* Li₃MgPb₄ (Im3̄m): linear response in PBEsol, with spin-orbit coupling electron-phonon coupling strength (SOC included) 1.07
* NbMoO5(OH) (P1): DFT-r2SCAN E_form -2.19 eV/atom
* NaAcPo₂ (R3̄m), element: Na: PBEsol, harmonic lowest zone-centre optic phonon wavenumber calculated with PBEsol (negative when imaginary) 66 1/cm, PBEsol wavenumber of the highest mode at q = 0 with no LO-TO correction 132 1/cm, PBEsol-calculated frequency of the lowest-lying cell-doubling phonon (negative for an unstable mode) 21 1/cm, most negative imaginary-mode wavenumber calculated with the PBEsol functional (0 if none) 0 1/cm, ω_max (PBEsol phonons) 150 1/cm, average phonon frequency (PBEsol) 78 1/cm
* La4BC5 (Cmmm): DFT-r2SCAN E_form -0.34 eV/atom
* Na3PO2S2 (Cmc21), gap: G0W0: the Bethe-Salpeter equation (on r2SCAN's bands) BSE binding energy of the lowest singlet exciton 1.335 eV, energy separation from S1 to the first bright excitonic state 63 meV, energy difference ΔE between the first non-dark singlet state and the lowest singlet state 63 meV, first bright exciton's total oscillator strength 0.22 per nm³, polarization-maximized oscillator strength of the lowest bright excitonic transition 0.7 per nm³, singlet–triplet energy gap ΔEST 525.3 meV
* Sc₂Al (P6₃/mmc): DFT-r2SCAN total magnetic moment per atom 0.26 μ_B/atom
* kagome FeSn (P6/mmm): DFT-r2SCAN theoretical Eg 0.00 eV; vs expt.: band gap 0 eV (metallic, no gap)
* CsGeAs₃O₆ (R3): DFT-r2SCAN maximum eigenvalue of the hole effective-mass tensor 5.55 m_0, vertical energy spacing from the valence band edge to the next band below 0.70 eV, smallest splitting between the lowest and next conduction bands near the conduction band minimum 0.00 eV, smallest separation ΔE_min to the next band for near-edge hole states 0.60 eV, splitting between the spin-up and spin-down conduction band minima 0.00 eV, abs(Ev↑ − Ev↓) 0.00 eV